{"formula": "RuCuBC", "sg": "Amm2", "xc": "PBEsol", "average volume per atom [Å³/atom]": 9.0}
{"formula": "ordered W0.5Mo0.5Si2", "sg": "P2", "xc": "PBEsol", "average volume per atom [Å³/atom]": 13.3}
{"formula": "PbTa4C4Sn", "sg": "P3m1", "xc": "MACE-MPA-0 (machine-learned potential)", "average volume per atom [Å³/atom]": 16.7}
{"formula": "InAl4N5", "sg": "R3m", "xc": "SevenNet-0 (machine-learned potential)", "average volume per atom [Å³/atom]": 11.7}
{"formula": "K2MgCrF6", "sg": "I4/mmm", "xc": "LDA+U", "average volume per atom [Å³/atom]": 12.9}
{"formula": "Bi8Te9", "sg": "R-3m", "case": "+1.5% biaxial strain parallel to (0001)", "xc": "PET-MAD-S 1.6+D3(BJ) (machine-learned potential)", "average volume per atom [Å³/atom]": 35.2, "expt.": "unstrained Bi8Te9 (R-3m): volume = 34.02 Å³/atom (diffraction)"}
{"formula": "rock-salt AgF", "sg": "Fm-3m", "case": "uniaxial strain ε = -2.4% along [001]", "xc": "LDA", "average volume per atom [Å³/atom]": 13.7, "expt.": "unstrained AgF (Fm-3m): volume = 14.89 Å³/atom (diffraction)"}
{"formula": "Pt2Co2GeSi3", "sg": "Pm", "case": "-2.4% biaxial strain parallel to (001)", "xc": "PBEsol", "average volume per atom [Å³/atom]": 13.2}
{"formula": "ZnB2CSi", "sg": "Pmn21", "xc": "CHGNet 0.3.0 (machine-learned potential)", "average volume per atom [Å³/atom]": 13.0}
{"formula": "NbTi3Si2Ge2", "sg": "Pmmm", "case": "uniaxial strain ε = +1% along [001]", "xc": "LDA", "average volume per atom [Å³/atom]": 15.0}
{"formula": "La2BiF2Cl", "sg": "P4mm", "xc": "PET-MAD-S 1.6 (machine-learned potential)", "average volume per atom [Å³/atom]": 22.7}
{"formula": "Bi2ScAlO6", "sg": "P4/mmm", "case": "at 4 GPa", "xc": "PBE", "average volume per atom [Å³/atom]": 12.0}
{"formula": "Pb2GeSn", "sg": "P3m1", "xc": "PBE", "average volume per atom [Å³/atom]": 36.7}
{"formula": "3R-TaS2", "sg": "R3m", "case": "at 2 GPa", "xc": "r2SCAN+D3(BJ)", "average volume per atom [Å³/atom]": 18.7, "expt.": "TaS2 (Fmm2) at ambient pressure: volume = 35.06 Å³/atom (diffraction)"}
{"formula": "omega-phase Ti", "case": "at 2 GPa", "xc": "PBE", "average volume per atom [Å³/atom]": 16.8, "expt.": "Ti (P63/mmc) at ambient pressure: volume = 17.64 Å³/atom (diffraction)"}
{"formula": "TiTa2NbO8", "sg": "Immm", "xc": "CHGNet 0.3.0 (machine-learned potential)", "average volume per atom [Å³/atom]": 11.8}
{"formula": "trigonal Te", "sg": "P3221", "case": "-0.8% biaxial strain in the (0001) plane", "xc": "rev-vdW-DF2", "average volume per atom [Å³/atom]": 33.1, "expt.": "unstrained Te (P3121): volume = 33.94 Å³/atom (diffraction)"}
{"formula": "Cs2Pt", "sg": "P63/mmc", "xc": "optB88-vdW", "average volume per atom [Å³/atom]": 38.9}
{"formula": "η′-Cu6Sn5", "case": "+3% biaxial strain parallel to (001)", "xc": "LDA", "average volume per atom [Å³/atom]": 17.4, "expt.": "unstrained Cu6Sn5 (C2/c): volume = 17.78 Å³/atom (diffraction)"}
{"formula": "β-Ge3N4", "sg": "P63/m", "case": "started as P63", "xc": "PBEsol", "average volume per atom [Å³/atom]": 12.6}
{"formula": "cubic SrTiO3", "case": "uniaxial strain ε = +0.8% along [111]", "xc": "PBEsol", "average volume per atom [Å³/atom]": 11.8, "expt.": "unstrained SrTiO3 (Pm-3m): volume = 11.91 Å³/atom (diffraction)"}
{"formula": "half-Heusler YNiBi", "sg": "F-43m", "case": "+1.5% biaxial strain in the (001) plane", "xc": "revPBE", "average volume per atom [Å³/atom]": 23.5}
{"formula": "ordered Ge2.5Si0.5N4", "sg": "R-3m", "case": "uniaxial strain ε = -3.6% along [1-100]", "xc": "PBEsol", "average volume per atom [Å³/atom]": 9.5}
{"formula": "CrNbO4", "sg": "I-4m2", "xc": "r2SCAN", "average volume per atom [Å³/atom]": 12.0}
{"formula": "zinc-blende GeC", "sg": "F-43m", "case": "-2% biaxial strain in the (001) plane", "xc": "r2SCAN", "average volume per atom [Å³/atom]": 11.6}
{"formula": "Fe3RhN", "sg": "Pm-3m", "xc": "LDA", "average volume per atom [Å³/atom]": 10.2}
{"formula": "bcc Fe", "sg": "Im-3m", "xc": "PBEsol", "average volume per atom [Å³/atom]": 10.9, "expt.": "volume = 11.78 Å³/atom (298 K, diffraction)"}
{"formula": "Ba2SnTiO6", "sg": "Fm-3m", "xc": "r2SCAN", "average volume per atom [Å³/atom]": 13.4}
{"formula": "Sc2Sb2S3Te3", "sg": "C2/m", "xc": "PBE+D3(BJ)", "average volume per atom [Å³/atom]": 26.0}
{"formula": "Sn6SSe3Te2", "sg": "C2/m", "case": "+1.2% biaxial strain parallel to (001)", "xc": "r2SCAN", "average volume per atom [Å³/atom]": 28.9}
{"formula": "CaCo2O4", "sg": "Fd-3m", "xc": "PET-OMAD-S (machine-learned potential)", "average volume per atom [Å³/atom]": 10.5}
{"formula": "rutile-type ZrO2", "case": "+1% biaxial strain parallel to (001)", "xc": "rigid-ion Morse (force field)", "average volume per atom [Å³/atom]": 13.0, "expt.": "unstrained ZrO2 (P21/c): volume = 11.74 Å³/atom (diffraction)"}